tetragonal LaOBr in P4/nmm, tetragonal by DD-r2SCANH with spin-orbit coupling -> calculated band gap 6.07 eV [expt.: optical gap 5.35 eV (powder, diffuse reflectance edge)]
triclinic Bi₈TiF₆ (bismuth titanium fluoride) in P1, triclinic by HSE -> calculated band gap 0.88 eV
monoclinic NaLi₂ErO₃ (sodium lithium erbium oxide) in P2₁/c, monoclinic by HSE (remark: 4f levels left out) -> calculated band gap 6.31 eV
cubic Cs₄GeTe₄ in P4̄3n, cubic by HSE -> calculated band gap 2.36 eV